First-principles data

* La3IrCuNiAl3 (No. 189): DFT-PBEsol near-Fermi-level density of states (DOS, window half-width ≈ 0.4 eV) 0.690 states/eV per atom
* FeAg3F7 (iron silver fluoride) (No. 65): DFT (r2SCAN) magnetic moment per atom 0.36 Bohr magnetons per atom
* Mn-Fe compound MnFe3 (No. 123): MEAM (force field) volume 11.8 Å3/atom
* Pb2ZnO2Cl2 (No. 12), +3% (001) biaxial strain, out-of-plane dimension fixed: r2SCAN+rVV10 mean NN distance 2.267 Å, shortest Cl–neighbor distance in the first coordination shell 2.697 Å, longest Cl bond length in the first coordination shell 2.697 Å
* K6GaBAs4 (No. 5): hybrid DFT (HSE06) volume 35.0 Å3/atom
* BaYGe2 (barium yttrium germanide) (No. 63): PET-OMat-S (machine-learned potential) (remark: without LO-TO splitting) maximum zone-center phonon frequency (no LO-TO splitting) 193 cm-1
* Bi2GeO5 (Cmc21), +1% biaxial strain in the (100) plane: vdW-DF2 theoretical band gap 2.38 eV [expt.: Bi2GeO5 (orthorhombic, Cmc21): optical gap 3.35 eV (powder, nanostructure, from absorption edge near 370 nm, nanosheet microflowers, UV-vis diffuse reflectance)]
* WMo3S7Te (No. 6): GFN1-xTB (tight binding) (remark: doubtful: it relaxed to a cell whose proportions differ from the given one's by over 8%) CBM effective mass 0.89 m0
* M'-LuTaO4 (P2/c), +0.75% biaxial strain in the (010) plane: PET-MAD-S 1.6+D3(BJ) (machine-learned potential) strain energy Es 1.460 meV per atom, ⟨σ∥⟩ (tension positive) 2.616 GPa
* wolframite InTaO4 (No. 13): DFT (r2SCAN) volume 12.2 Å3/atom [expt.: volume 11.98 Å³/atom (diffraction)]
* Co-Ag-Cu-Al compound Co2AgCuAl6 (No. 156): DFT (r2SCAN) volume 14.6 Å3/atom
* MnAu4Mg3 (I4/mmm): MACE-MPA-0 (machine-learned potential) bulk modulus B 85 GPa
* Al7N5As2 (No. 160): DFT (LDA) near-Fermi-level density of states (DOS, window half-width ≈ 0.4 eV) 0.173 states/eV per atom
* La2GeCl2 (No. 166), under biaxial strain of +1.6% in the (0001) plane: HSE06+D3 CBM effective mass 0.43 m0
* SnGe4Te5 (No. 8), +2% uniaxial deformation along [100], cell otherwise fixed: DFT-PBEsol mean NN distance 2.849 Å, shortest Te–neighbor distance in the first coordination shell 2.818 Å, longest Te bond length in the first coordination shell 3.270 Å
* C8H9N3O2S2 (No. 2): rVV10 E_f -0.20 eV atom⁻¹
* Ba2Fe2Rh2As3P (C2), at 4.5 GPa: PBEsol+DMFT maximum dynamically screened moment of a d shell in the paramagnetic state 0.322 μ_B, largest instantaneous d-shell magnetic moment 1.808 μ_B, quasiparticle mass enhancement factor m*/mb 1.278
* Hf-Ga compound Hf5Ga3 (No. 193): DFT (LDA) near-Fermi-level density of states (DOS, window half-width ≈ 0.4 eV) 0.766 states/eV per atom
* Y3ScO6 (R-3), +0.75% biaxial strain in the (10-10) plane: DFT-PBEsol volume 14.0 Å3/atom
* Mg-Sc-Hf-Zr compound Mg4Sc6HfZr (No. 139), under biaxial strain of +1% in the (001) plane: DFT-PBEsol volume 22.9 Å3/atom
* Ba2CuF6 (barium copper fluoride) (No. 139): DFT (r2SCAN) magnetic moment per atom 0.11 Bohr magnetons per atom
* TiVS2Se2 (P-3m1): rVV10+SOC magnetic moment per atom 0.13 Bohr magnetons per atom
* C26H10N4Se4 (No. 2): r2SCAN+D3(BJ) (remark: doubtful) hole eff. mass (directional harmonic avg.) 1.889 m0
* SrPtGa2Si (strontium platinum gallium silicide) (No. 107), P = 10 GPa: DFT (r2SCAN) lattice parameter along the a axis 4.152 Å, c lattice constant 10.45 Å, ρ_calc 8.298 g/cc, mean NN distance 2.553 Å